Computed values

HfSnSSe3 [P3m1], at p = 1.5 GPa; PET-OMat-S+D3(BJ) (machine-learned potential); volume: 23.3 Å³/atom
Ba3Sn2TiO9 [P4/mmm]; rigid-ion Morse (force field); volume: 13.6 Å³/atom
SiNb2N3 [P-3m1]; PBE; volume: 9.8 Å³/atom
Hf2ZrCN2 [Imm2]; r2SCAN; volume: 12.0 Å³/atom
W2Co2CuAl3 [Pmmm], at p = 12 GPa; PET-MAD-S 1.6 (machine-learned potential); volume: 12.5 Å³/atom
Ni2B [I4/mcm]; PBEsol; volume: 8.5 Å³/atom; vs observed: volume = 8.82 Å³/atom (diffraction)
TiSi4C5 [R3m], +1% isotropic strain within the (0001) plane; PBEsol; volume: 11.0 Å³/atom
SiSnGe2O8 [P2/m]; PBEsol; volume: 9.7 Å³/atom
ordered ZrGe0.5Si0.5O4 [P-4m2]; PBEsol; volume: 24.5 Å³/atom
hcp Cu [P63/mmc]; EAM (force field); volume: 11.8 Å³/atom; vs observed: Cu (Fm-3m): volume = 11.60 Å³/atom (diffraction)
Ti3NbO8 [P-4m2]; PBEsol; volume: 9.9 Å³/atom
YAl3O6 [R3], +0.8% uniaxial strain along [0001]; r2SCAN; volume: 9.6 Å³/atom
Bi2Ti2O7 (bismuth pyrotitanate) [Fd-3m]; r2SCAN; volume: 12.5 Å³/atom
TiMoSi2 [Pmm2]; LDA; volume: 14.1 Å³/atom
Cr3TaCN3 [P3m1]; PET-OMat-S (machine-learned potential); volume: 9.1 Å³/atom
cubic Cs3AlF6 [Fm-3m], -1% uniaxial strain along [110]; r2SCAN; volume: 19.8 Å³/atom; vs observed: unstrained Cs3AlF6 (Fm-3m): volume = 20.26 Å³/atom (diffraction)
Nb2AlC MAX phase [P63/mmc], at 6 GPa; PBE; volume: 14.2 Å³/atom
In2S3 (indium sulphide) [R-3c]; PET-MAD-S 1.6 (machine-learned potential); volume: 22.2 Å³/atom; vs observed: volume = 21.83 Å³/atom (diffraction)
IrMoO4 [Cmmm], at p = 10 GPa; PET-OMat-S (machine-learned potential) (remark: not the ground state); volume: 11.0 Å³/atom
ordered Ti0.5Zr0.5C [P63mc]; LDA; volume: 13.7 Å³/atom
B3NP2 [P3m1]; PBE; volume: 9.9 Å³/atom
ordered Ta0.5Nb0.5Si0.75Ge0.25 [Pm], -0.75% isotropic strain within the (001) plane; PET-OMat-S (machine-learned potential); volume: 16.3 Å³/atom
AuFeTe2 [P-3m1]; PET-OMat-S (machine-learned potential); volume: 21.2 Å³/atom
Hf2CS2 [I4/mmm]; r²SCAN+rVV10; volume: 20.4 Å³/atom
ordered Sr0.5Ca1.5ZnN2 [Amm2]; r2SCAN; volume: 16.9 Å³/atom
ordered ZnS0.4Se0.4Te0.2 [I-4m2], [001] axis strained uniaxially by +2%; PET-MAD-S 1.6 (machine-learned potential); volume: 22.6 Å³/atom
ordered Ge0.2Si0.8 [R-3m]; LDA; volume: 20.0 Å³/atom
wurtzite InN [P63mc], +1% biaxial strain in the (10-10) plane; PBEsol; volume: 15.7 Å³/atom; vs observed: unstrained InN (P63mc): volume = 15.39 Å³/atom (diffraction)
ordered Sn0.75Ge0.25O2 [I-42m]; PET-MAD-S 1.6 (machine-learned potential); volume: 10.9 Å³/atom
MnTe [Cmcm], -2.4% uniaxial strain along [010]; MACE-MPA-0 (machine-learned potential) (remark: doubtful: it relaxed to a cell whose proportions differ from the given one's by over 8%); volume: 23.8 Å³/atom; vs observed: unstrained MnTe (P63/mmc): volume = 25.70 Å³/atom (300 K, diffraction)
NiAs-type magnesium sulphide [P63/mmc]; PBEsol; volume: 17.5 Å³/atom; vs observed: MgS (Fm-3m): volume = 17.61 Å³/atom (diffraction)
Ti2PdZn [P4/mmm]; vdW-DF; volume: 16.3 Å³/atom